Simulation summary

Cd2ZnTe3 [Imm2] | PBE | computed E_gap: 0.67 eV
Na6CS [P-6m2] | revTPSS | density of electronic states g(E) within roughly 0.2 eV on either side of the Fermi level: 0.210 states/eV per atom
Ta₂WCo₉ [P-3m1, #164] | SevenNet-l3i5 (machine-learned potential) | shear modulus (VRH average): 104.2 GPa | Young's modulus E in the Hill approximation: 276.9 GPa | elastic stiffness c11: 424.8 GPa | elastic stiffness c12: 201.1 GPa | elastic stiffness c13: 185.0 GPa | elastic stiffness c33: 438.1 GPa
cubic perovskite CsCdF₃ | PBE (remark: doubtful) | directional harmonic mean hole mass ⟨1/m_h*⟩⁻¹: 1.031 m_e
ordered SiS₀.₂₅Se₁.₇₅ [C2, #5] | PBE | directional harmonic mean hole mass ⟨1/m_h*⟩⁻¹: 1.090 m_e
ZrFeP [P-62m, #189] | PW91 | net spin moment: 0.36 μB/atom
rocksalt NaH, +1% (001) biaxial strain | PBE | lowest zone-center optical phonon frequency (negative if imaginary): 456.4 cm-1 | ε_∞ (isotropic average): 3.129
fcc Ir | r2SCAN | V/N: 14.2 Å³/atom [measured: volume 14.15 Å³/atom (diffraction)]
HfSi₃O₈ [P3, #143], lattice fixed to that of GeSi₃O₈ | PBEsol | nearest-neighbor distance averaged over all atoms: 1.628 angstrom | average distance from the Hf site to its 4 nearest neighbors: 1.915 angstrom
ordered Mg₀.₅Zn₀.₅O [R-3m, #166] | PBEsol | total energy with respect to the R3m structure: -17.46 meV atom⁻¹
ordered Sc₀.₅In₀.₅N [R-3m, #166], -0.5% (0001) biaxial strain | PBE | static dielectric constant κ: 45.5
Sc₃TlN [Pm-3m, #221] | PBE | V/N: 17.8 Å³/atom
Fe₂Se₃O₉ [P6₃/m, #176] | HSEsol (remark: not the ground state) | largest on-site spin moment: 4.217 Bohr magnetons
CaZrSn₂Si₂ [Imm2, #44] | PET-MAD-S 1.6 (machine-learned potential) (remark: doubtful: it relaxed to a cell whose proportions differ from the given one's by over 8%) | lowest zone-center optical phonon frequency (negative if imaginary): 27.54 cm-1
CdSe [Fm-3m, #225], uniaxially strained by +2.4% along [111] | PET-OMat-S (machine-learned potential) | strain energy per atom: 3.095 meV atom⁻¹ | stress along the uniaxial loading direction (positive for tension): 1.770 GPa
V₂AlC MAX phase | PBEsol | V/N: 11.7 Å³/atom